Computed values

crystal	space group	case	functional	result	observed
Al6P5As	P3m1	-	PBEsol	cell length a 3.893 Å; lattice parameter c 19.07 Å	-
ordered Sc0.5In0.5N	R-3m, #166	-	PBE	cell length a 3.280 Å; lattice parameter c 15.74 Å	-
chalcopyrite-type zinc tin antimonide	-	-	PBEsol	cell length a 6.296 Å; lattice parameter c 12.55 Å	a = 6.273, c = 12.546 Å (chalcopyrite, 298 K)
alpha-cobalt	P63/mmc, #194	Zn at a substitutional site, 4.17% Zn substitution	PBEsol	cell length a 2.462 Å; lattice parameter c 3.983 Å; average distance from the dopant site to its 12 nearest neighbors 2.484 Å; relative change in volume per atom 0.748 %	-
RhNiAs (rhodium nickel arsenide)	P4/nmm, #129	-	PBEsol	cell length a 3.557 Å; lattice parameter c 6.108 Å	a = 3.55, c = 6.157 Å (diffraction)
zinc-blende ZnS	F-43m	P substituting for S, 6.25% P	r²SCAN	cell length a 5.387 Å; average distance from the dopant site to its 4 nearest neighbors 2.295 Å; relative change in volume per atom 0.038 %	-
perovskite potassium magnesium fluoride	-	Cu replacing Mg, 1 out of 8	r²SCAN	cell length a 3.987 Å; average distance from the dopant site to its 6 nearest neighbors 2.013 Å; relative change in volume per atom 0.456 %	-
ordered In0.25Ga0.75S	P3m1, #156	Cd replacing In, 1 out of 4	PBE+D3(BJ)	cell length a 3.673 Å; lattice parameter c 15.26 Å; average distance from the dopant site to its 4 nearest neighbors 2.521 Å; relative change in volume per atom -1.210 %	-
ThTiB4 (thorium titanium boride)	Cmmm, #65	-	r²SCAN	cell length a 7.594 Å; b-axis length 9.727 Å; lattice parameter c 3.713 Å	-
Co-Ni-Fe compound Co3NiFe8	Pm-3m, #221	As replacing Fe, 1 out of 16	PBEsol	cell length a 5.395 Å; average distance from the dopant site to its 4 nearest neighbors 2.355 Å; relative change in volume per atom 0.539 %	-
TiTa2NbC4 (titanium tantalum niobium carbide)	R3m, #160	Zr replacing Ti, 1 out of 4	PBE	cell length a 3.160 Å; lattice parameter c 30.97 Å; average distance from the dopant site to its 6 nearest neighbors 2.273 Å; relative change in volume per atom 1.582 %	-
ordered IrSi0.25Ge0.75	R3, #146	Ni replacing Si, 1 out of 4	PBEsol	cell length a 6.810 Å; lattice parameter c 8.406 Å; average distance from the dopant site to its 13 nearest neighbors 2.788 Å; relative change in volume per atom -0.144 %	-